bismuth sodium titanate [C2/m] by optPBE-vdW => calculated band gap Eg 2.83 eV [experiment: Na0.5Bi0.5TiO3 (alloy, R3c): optical gap = 3.03 eV (ceramic, UV-visible)]
YI3 [P63/m], on the lattice of NpI3 by HISS => calculated band gap Eg 3.39 eV
W₄C₃ [R3̄m] by HSE06 => calculated band gap Eg 0.00 eV
MgCdCl2 [P63/mmc] by HSE06 => calculated band gap Eg 0.15 eV
Ta3CrAl2C2 [P3m1] by SOGGA => calculated band gap Eg 0.00 eV
PbSi₃C₂Ge₂ [P4̄m2], on the lattice of SnSi3C2Ge2 by HSE06 => calculated band gap Eg 0.00 eV
γ-nickel orthosilicate by DD-RSH-CAM => calculated band gap Eg 6.17 eV
hafnium silicate [Pmmm] by PBE0 => calculated band gap Eg 4.44 eV [experiment: HfSiO4 (amorphous): band gap = 6.0 eV]
anatase TiO2 [I41/amd], -3% biaxial strain in the (001) plane, other dimensions held by PBEsol => calculated band gap Eg 2.27 eV [experiment: unstrained TiO2 (anatase, I41/amd): band gap = 3.2 eV (bulk value)]
Ca₅N₂SeS [Cm] by HSE06 => calculated band gap Eg 2.23 eV
Ca₄H₆BrCl [C2/m], -1.5% uniaxial strain along [010] by HSE06 => calculated band gap Eg 2.59 eV
MoAu8 [I4/mmm] by vdW-DF-cx => calculated band gap Eg 0.00 eV
La₂ScInN [P4/mmm] by BEEF-vdW => calculated band gap Eg 0.00 eV
LaScAl₂O₆ [P3̄m1], +1% uniaxial strain along [11-20] by HSE06 => calculated band gap Eg 5.05 eV
CaCdOS [P6₃mc], +1.5% uniaxial strain along [0001] by PBEsol => calculated band gap Eg 1.59 eV
ZrTiO4 [I-4m2] by HSE06 => calculated band gap Eg 3.80 eV [experiment: ZrTiO4 (alloy, Pbcn): band gap = 3.65 eV (diffuse reflectance at room temperature)]
cubic gallium nitride, +0.8% uniaxial strain along [110] by HSE06 => calculated band gap Eg 3.00 eV [experiment: unstrained GaN (zincblende, F-43m): band gap = 3.3 eV (direct)]
Nb₃Pt₅ [P4/mmm] by HSE06 => calculated band gap Eg 0.00 eV
InBi2Te4 [R-3m], R-3m order with 20% unlike pairs by HSE06+D3(BJ) => calculated band gap Eg 0.00 eV
ReWCr₁₀ [P1̄], +3% biaxial strain in the (001) plane by HSE06 => calculated band gap Eg 0.00 eV
ZrV3O6 [R-3], on the lattice of ZrNb3O6 by HSE06 (remark: doubtful: the cells may be in different spin or electronic states, so their differences needn't come from the stated change) => calculated band gap Eg 2.21 eV
C16H48Ge4Ga2P2 [P-1] by DD-r2SCANH => calculated band gap Eg 6.78 eV
BaH4O2Br2 [C2/m] by SG4 => calculated band gap Eg 5.08 eV
Rh5Cu [P-3m1] by PBEsol+DMFT => calculated band gap Eg 0.00 eV
Pt₅Zn [P4/mmm] by r2SCAN+rVV10 => calculated band gap Eg 0.00 eV
CdAs2 [Pna21] by HSE06 => calculated band gap Eg 1.60 eV [experiment: CdAs2 (I4122): band gap = 1.0 eV (approximate value, crystalline)]
Sn₂HfSSe₅ [P3m1] by optB86b-vdW => calculated band gap Eg 0.58 eV
SrZrO3 [Pnma] by HSE06 => calculated band gap Eg 5.33 eV
AuSi₄Sb₂ [C2/m], -1% biaxial strain in the (001) plane by r²SCAN => calculated band gap Eg 0.00 eV
ordered TiCoSi₀.₅Ge₀.₅ [Pmc2₁], Pmc21 order with 25% unlike pairs by HSE12s => calculated band gap Eg 0.00 eV
C₁₆Co₂F₂₄Se₈ [P1̄], on the lattice of C16Co2F24S8 by r2SCAN0 (remark: doubtful: the run may have ended in a false, metastable or unconverged electronic or spin state) => calculated band gap Eg 1.20 eV
BaSrZrTiO6 [P4mm] by r²SCAN => calculated band gap Eg 2.30 eV